Crystal & Space group & System & Theory & Remark & Calculated E$_{gap}$ [eV] & observed \\
\hline
Br1 I3 Pb2 & P$\bar{3}$m1 & in the Ba$_{2}$I$_{3}$Br lattice & hybrid DFT (HSE06) & - & 2.2 & - \\
Al3 B3 Ga2 P8 & P$\bar{6}$m2 & - & HSE06+D3(BJ) & - & 0.0 & - \\
Mo1 Pd7 & I4/mmm & - & hybrid DFT (HSE06) & - & 0.0 & - \\
Cd1 O4 Sc2 & Fd$\bar{3}$m & pressure: 4 GPa & hybrid DFT (HSE06) & - & 4.6 & - \\
Be1 Pb2 Se4 Zn1 & Pmmm & - & revTPSS & - & 0.0 & - \\
Ge2 Nb1 Ta1 Zr2 & Immm & - & DFT (PBEsol) & - & 0.0 & - \\
Nb8Ga & I4/mmm & - & DFT-LDA & - & 0.0 & - \\
Ag2 Cd1 Ga2 S8 Zn3 & P1 & pressure: 8 GPa & DFT (r2SCAN) & - & 2.3 & - \\
C2 Co1 La2 & I4/mmm & - & AM05 & - & 0.0 & - \\
Mg2 Pb1 Te4 Zn1 & Pm & uniaxial [100] strain of +1.5% & evGW0@r2SCAN & - & 1.4 & - \\
Nb1 Se12 Sn2 Ta3 & P1 & - & HSE12s & - & 1.0 & - \\
Co1 In1 Ni2 & I$\bar{4}$m2 & - & AM05 & - & 0.0 & - \\
O4 Pb2 Ti1 & I4/mmm & pressure: 12 GPa & rSCAN & - & 1.5 & - \\
C$_{6}$H$_{6}$N$_{4}$O$_{2}$ & P$\bar{1}$ & biaxially strained by -1.5% in the (001) plane & HISS & - & 4.6 & - \\
KrF2 & Fm-3m & at 4 GPa & rVV10 & doubtful: a missing or small moment may come from starting with too little spin, or none & 0.0 & - \\
Ga1 Pd6 & R$\bar{3}$ & - & hybrid DFT (HSE06) & - & 0.0 & - \\
Ag2 Ge1 S3 Se1 Sr1 & P2$_{1}$ & - & mBJ & - & 1.4 & - \\
Bi2 Se4 Zn1 & R3m & - & r2SCAN0 & - & 1.4 & - \\
C6H4F8N2O6 & P-1 & +0.8% biaxial strain in the (100) plane & evGW@r2SCAN & - & 10.5 & - \\
Br6 Sn1 Ti1 & C2/m & in the SnZrBr$_{6}$ lattice & DSH & - & 2.2 & - \\
La3 Pt4 Sc1 & P4/mmm & - & hybrid DFT (HSE06) & - & 0.0 & - \\
zirconia & Pnma & in the TiO$_{2}$ lattice & DFT (PBEsol) & - & 4.5 & unstrained ZrO2 (P21/c): band gap 5.5 eV \\
Ti2FeCo2 & Immm & +1% uniaxial strain along [001] & DFT (PBEsol) & - & 0.0 & - \\
F5 O1 V2 & C2 & biaxially strained by -2.4% in the (001) plane & DFT (PBEsol) & - & 0.0 & - \\
Ag3 Ba2 Ga3 Sr1 Y3 & Imm2 & - & r2SCAN+SOC & - & 0.0 & - \\
Ag2 Au1 Cu3 Zn8 & Pm & pressure: 10 GPa & WC & - & 0.0 & - \\
N8 Pb3 Si3 & P$\bar{6}$ & - & WC & - & 0.2 & - \\
S4 Sc6 Te1 & C2/m & - & HISS & - & 0.0 & - \\
As5 Bi3 Te6 & Pm & biaxially strained by +1% in the (001) plane & HSE12 & - & 0.0 & - \\
Cs3ScF6 & Fm-3m & on the lattice of Cs3TbF6 & B1WC & - & 7.8 & - \\
B1 Fe6 Ge2 & P$\bar{6}$2m & - & PBEsol+DMFT & - & 0.0 & - \\
Ag7 In1 & Fm$\bar{3}$m & - & rVV10 & - & 0.0 & - \\